DFT results

Within PBEsol, LiMgBi (P6_3mc) (remark: without LO-TO splitting) is found to have a highest Γ-point phonon frequency of 254 cm^-1.
Within PET-OMat-S (machine-learned potential), CsErS2 (R-3m) (-1.2% biaxial strain in the (0001) plane) (remark: without LO-TO splitting) is found to have a highest Γ-point phonon frequency of 272 cm^-1.
Within HISS, YNiHgGe2 (I-4m2) (remark: without LO-TO splitting) is found to have a highest Γ-point phonon frequency of 292 cm^-1.
Within PET-OMat-S (machine-learned potential), Cu2CdSiS4 (Pc) (on the lattice of Cu2ZnSiS4) (remark: without LO-TO splitting) is found to have a highest Γ-point phonon frequency of 530 cm^-1.
WAg2Cu (P4/mmm) was studied in PET-OMat-S (machine-learned potential) (remark: without LO-TO splitting), where its highest Γ-point phonon frequency equals 189 cm^-1.
Measurements on CrSi2 (P6222) find a highest zone-centre phonon of 456 cm⁻¹ (the highest Raman-active mode, at 295 K, by Raman spectroscopy, on a single crystal). Within r2SCAN, C40 CrSi2 (P6222) (+1.5% uniaxial strain along [11-20]) (remark: without LO-TO splitting) is found to have a highest Γ-point phonon frequency of 491 cm^-1.
Within r2SCAN, KNbS3 (Amm2) (remark: doubtful: it relaxed to a cell whose proportions differ from the given one's by over 8%; without LO-TO splitting) is found to have a highest Γ-point phonon frequency of 458 cm^-1.
Within HSE06, LiGaSTe (Cc) (remark: without LO-TO splitting) is found to have a highest Γ-point phonon frequency of 363 cm^-1.
Within PBEsol, BeCd4Se3Te2 (Imm2) (remark: without LO-TO splitting) is found to have a highest Γ-point phonon frequency of 435 cm^-1.
As measured, Si0.5Ge0.5 (diamond-type random alloy, Fd-3m) has a highest zone-centre phonon of 490 cm⁻¹ (film, 300 K, Raman scattering). ordered Si0.5Ge0.5 (Imm2) was studied in PBEsol (remark: without LO-TO splitting), where its highest Γ-point phonon frequency equals 460 cm^-1.
Within PBEsol, Ti5Sn (Cmmm) (remark: without LO-TO splitting) is found to have a highest Γ-point phonon frequency of 279 cm^-1.
In experiments on unstrained InVO4 (Cmcm), the highest zone-centre phonon is 918 cm⁻¹ (Raman). Within PBEsol, InVO4 (Cmcm) (-0.8% uniaxial strain along [100]) (remark: without LO-TO splitting) is found to have a highest Γ-point phonon frequency of 929 cm^-1.
Within rigid-ion Morse (force field), K2NiF4-type Ca2SiO4 (remark: without LO-TO splitting) is found to have a highest Γ-point phonon frequency of 844 cm^-1.
RaPbWO6 (P312) was studied in PBEsol (remark: without LO-TO splitting), where its highest Γ-point phonon frequency equals 748 cm^-1.
SrCu2GeP (I4mm) was studied in PBEsol (remark: without LO-TO splitting), where its highest Γ-point phonon frequency equals 291 cm^-1.
Within r2SCAN+D3(BJ), InGaS3 (Cmc21) (-3% uniaxial strain along [100]) (remark: without LO-TO splitting) is found to have a highest Γ-point phonon frequency of 395 cm^-1.
Within EAM (force field), Ti4Mo (I4/m) (remark: without LO-TO splitting) is found to have a highest Γ-point phonon frequency of 297 cm^-1.
Within PBEsol, ordered Ga0.25Al0.75Sb0.75As0.25 (Pmm2) (-0.75% biaxial strain in the (100) plane) (remark: without LO-TO splitting) is found to have a highest Γ-point phonon frequency of 345 cm^-1.
MoNiAl2 (Fm-3m) was studied in AM05 (remark: without LO-TO splitting), where its highest Γ-point phonon frequency equals 336 cm^-1.
SnGe5 (Imm2) (+4.5% biaxial strain in the (010) plane) was studied in r2SCAN (remark: without LO-TO splitting), where its highest Γ-point phonon frequency equals 263 cm^-1.
CuBi2VO6 (C2/m) (on the lattice of CuBi2MnO6) was studied in PET-OMat-S (machine-learned potential) (remark: without LO-TO splitting), where its highest Γ-point phonon frequency equals 677 cm^-1.
Measurements on unstrained WP2 (Cmc21) find a highest zone-centre phonon of 550 cm⁻¹ (single crystal, Raman scattering). Within MACE-MPA-0 (machine-learned potential), WP2 (Cmc21) (-1% biaxial strain in the (100) plane) (remark: without LO-TO splitting) is found to have a highest Γ-point phonon frequency of 441 cm^-1.
Within MACE-MPA-0 (machine-learned potential), BaAuZn2Ga (I4mm) (remark: without LO-TO splitting) is found to have a highest Γ-point phonon frequency of 142 cm^-1.
Within PET-OMat-S (machine-learned potential), Ag4CaBi2 (R-3m) (remark: without LO-TO splitting) is found to have a highest Γ-point phonon frequency of 147 cm^-1.
Within r2SCAN, MgIrZn2 (P4/mmm) (remark: without LO-TO splitting) is found to have a highest Γ-point phonon frequency of 320 cm^-1.
Within PBEsol, SrPbSe2 (P4/mmm) (remark: without LO-TO splitting) is found to have a highest Γ-point phonon frequency of 156 cm^-1.
Within PBEsol, CoNiFe (Imm2) (remark: without LO-TO splitting) is found to have a highest Γ-point phonon frequency of 273 cm^-1.
Within r2SCAN, Zr3C2 (P-3m1) (remark: without LO-TO splitting) is found to have a highest Γ-point phonon frequency of 562 cm^-1.
PtAg3 (Pm-3m) was studied in rev-vdW-DF2 (remark: without LO-TO splitting), where its highest Γ-point phonon frequency equals 179 cm^-1.
ordered MgS0.5Se0.5 (R-3m) (+1% biaxial strain in the (0001) plane, other dimensions held) was studied in r2SCAN (remark: without LO-TO splitting), where its highest Γ-point phonon frequency equals 344 cm^-1.
Within r2SCAN, Al3NPAs (Imm2) (at 7.5 GPa) (remark: without LO-TO splitting) is found to have a highest Γ-point phonon frequency of 561 cm^-1.
Within r2SCAN, ordered Ba0.5Sr0.5NbO3 (Fm-3m) (at 5 GPa) (remark: without LO-TO splitting) is found to have a highest Γ-point phonon frequency of 755 cm^-1.